r²SCAN gives Li$_{2}$CuIn [#216] an atomic volume of 15.5 Å^3/atom.
r²SCAN+rVV10 predicts that Ba3HBr5 [Amm2] has an atomic volume of 30.6 Å^3/atom.
r²SCAN gives LaOsN2 [P4/mmm] an atomic volume of 14.3 Å^3/atom.
r²SCAN gives LuZrPd$_{2}$ [#225] an atomic volume of 19.3 Å^3/atom.
r²SCAN predicts that Mg$_{9}$NiCu$_{8}$Sn$_{9}$ [#119] (non-spin-polarized) has an atomic volume of 19.6 Å^3/atom.
r²SCAN gives BaZrGe3O9 [P-6c2] an atomic volume of 15.7 Å^3/atom.
r²SCAN gives Pb4MgIn2O8 [P-1] an atomic volume of 16.6 Å^3/atom.
HSE06 predicts that HfZnP$_{2}$ [#156] has an atomic volume of 19.7 Å^3/atom.
r²SCAN+rVV10 predicts that NaSnIBr$_{2}$ [#9] has an atomic volume of 35.1 Å^3/atom.
GGA-PBEsol gives DyGeBO$_{5}$ [#144] an atomic volume of 11.0 Å^3/atom.
rev-vdW-DF2 gives Mg$_{2}$Al$_{2}$Se$_{5}$ [#164] an atomic volume of 23.4 Å^3/atom.
r²SCAN+rVV10 gives InSCl [Pmmn] an atomic volume of 23.8 Å^3/atom.
r²SCAN gives Mg$_{4}$Cd$_{2}$In$_{2}$Te [#139] an atomic volume of 23.2 Å^3/atom.
r²SCAN+rVV10 predicts that Sc$_{2}$Ni$_{2}$Sn [#127] has an atomic volume of 16.6 Å^3/atom. Measurements on Sc2Ni2Sn (P4/mbm) find a volume of 17.00 Å³/atom (diffraction).
r²SCAN+U gives Li$_{7}$Cr$_{2}$O$_{6}$F$_{3}$ [#12] an atomic volume of 8.2 Å^3/atom.
r²SCAN+rVV10 predicts that NaAgCrO4 [Pnma] has an atomic volume of 13.2 Å^3/atom.
r²SCAN+rVV10 predicts that rhombohedral Li3AlCl6 [R3, no. 146] has an atomic volume of 18.6 Å^3/atom.
r²SCAN predicts that RbH$_{2}$AsO$_{4}$ [#43] has an atomic volume of 14.3 Å^3/atom.
r²SCAN+rVV10 predicts that AgSH [#160] has an atomic volume of 16.4 Å^3/atom.
r²SCAN gives Bi2ZnTiO6 [R3] an atomic volume of 12.8 Å^3/atom.
r²SCAN gives BaVO$_{2}$(PO$_{4}$) [#5] an atomic volume of 14.2 Å^3/atom. When BaVO2(PO4) (P21/c) is measured, the volume is 13.70 Å³/atom (diffraction).
r²SCAN gives RaBaN2H2 [P4mm] an atomic volume of 18.3 Å^3/atom.
r²SCAN predicts that AgPb$_{2}$ [#140] has an atomic volume of 26.1 Å^3/atom.
r²SCAN+rVV10 gives RbGeBr3 [Pmc21] an atomic volume of 33.4 Å^3/atom. Measurements on RbGeBr3 (Pna21) find a volume of 34.80 Å³/atom (diffraction).